DFT results

| Formula | Space group | Case | Method | Remark | Result | experiment |
|---|---|---|---|---|---|---|
| wurtzite-stannite CZSiS | - | at p = 5 GPa | r²SCAN | - | lowest optical phonon at the zone centre (negative if imaginary) 62.13 cm⁻¹; mean electronic relative permittivity 6.779; long-wavelength refractive index (mean over directions) 2.604 | - |
| vanadium(II) selenide (VSe) | Pnma | - | LDA | - | volume 14.9 Å³/atom | VSe (P63/mmc): volume 16.59 Å³/atom (diffraction) |
| Ag2TlPBr6 | R-3 | - | MACE-MPA-0 (machine-learned potential) | - | shear modulus (Hill average) 4.82 GPa; Young's modulus (Hill average) 12.84 GPa; elastic constant C11 28.22 GPa; elastic constant C12 14.23 GPa; elastic constant C13 7.23 GPa; elastic constant C33 13.05 GPa | - |
| Mn2Co3Al | Cmmm | (100) biaxial strain, ε = +2.25% | r2SCAN+rVV10 | - | net moment 1.35 μB/atom | - |
| Ca2CdSe2F2 | P-4m2 | - | PBEsol | doubtful: two programs disagree under PBEsol | birefringence (extraordinary less ordinary index) -0.218 | - |
| WC-type ZrSe | P-6m2 | - | PBEsol | without LO-TO splitting | top optical phonon 240 cm-1 | - |
| Mg3GeN3 | R-3 | - | HLE17 | - | mean electron mass 0.83 m_e | - |
| SrGe2P2 | C2/m | - | SCAN+rVV10 | - | volume 21.8 Å³/atom | - |
| ScInW2O8 | P-3m1 | - | PBEsol | without LO-TO splitting | top optical phonon 995 cm-1 | - |
| NaLiCs2S2 | C2/m | - | B1WC | - | computed smallest direct gap 3.060 eV | - |
| VC2 | P6/mmm | same cell size and shape as VB2 | LDA | - | computed band gap 0.00 eV | - |
| ZrMoWO8 | P3m1 | - | vdW-DF-cx+U | doubtful: the cell and its end members may not have kept one structure | energy of mixing from ZrMo2O8 and ZrW2O8 in the P-3m1 structure 0.321 meV/atom | - |